* Al2Ga3In3N8 in #21: r2SCAN meta-GGA lattice constant a 9.276 Å, lattice constant b 9.350 Å, lattice constant c 4.638 Å
* alpha-AgGaO2 in R-3m, Mo substituting for Ga, 1 in 7: r2SCAN meta-GGA lattice constant a 3.026 Å, lattice constant c 18.66 Å, mean distance from the doped site to its 6 nearest neighbours 2.098 Å, change in volume per atom 2.508 %
* SnFeLaN in #129: DFT (PBEsol) lattice constant a 3.802 Å, lattice constant c 9.868 Å, density 7.623 g/cm³, mean distance to the nearest neighbour 2.308 Å, mean distance from Fe to its 8 nearest neighbours 2.617 Å
* AgCd2InSe4 in I-42m, Au substituting for Ag, 1 in 4: r2SCAN meta-GGA lattice constant a 6.143 Å, lattice constant c 12.05 Å, mean distance from the doped site to its 4 nearest neighbours 2.630 Å, change in volume per atom -0.176 %
* NiV in #123: r2SCAN meta-GGA lattice constant a 2.498 Å, lattice constant c 3.710 Å, density 7.865 g/cm³, mean distance to the nearest neighbour 2.498 Å, shortest distance between two atoms 2.498 Å
* Cs2PtF6 in Fm-3m: r2SCAN meta-GGA lattice constant a 9.011 Å, density 5.219 g/cm³, mean distance to the nearest neighbour 2.233 Å, shortest distance between two atoms 1.957 Å; vs expt.: a = 9.055 Å (X-ray powder diffraction)
* Zn2Ir3 in #166: r2SCAN meta-GGA lattice constant a 2.745 Å, lattice constant c 31.97 Å
* InSb in #156, Pd atom occupying an In lattice site, 1 of 18 replaced: r2SCAN meta-GGA lattice constant a 4.582 Å, lattice constant c 7.620 Å, mean distance from the doped site to its 4 nearest neighbours 2.608 Å, change in volume per atom -1.670 %
* Ga2Fe3Mn3 in #47: DFT (PBEsol) lattice constant a 3.353 Å, lattice constant b 3.696 Å, lattice constant c 7.460 Å
* VSi2 in #153, Co atom occupying a Si lattice site, 1 of 18 replaced: r2SCAN meta-GGA lattice constant a 4.523 Å, lattice constant c 6.332 Å, mean distance from the doped site to its 10 nearest neighbours 2.517 Å, change in volume per atom -0.224 %
* AlCu7Y2 in #115: r2SCAN meta-GGA lattice constant a 3.820 Å, lattice constant c 10.91 Å
* AgPdSrBa in #216: r2SCAN meta-GGA lattice constant a 7.782 Å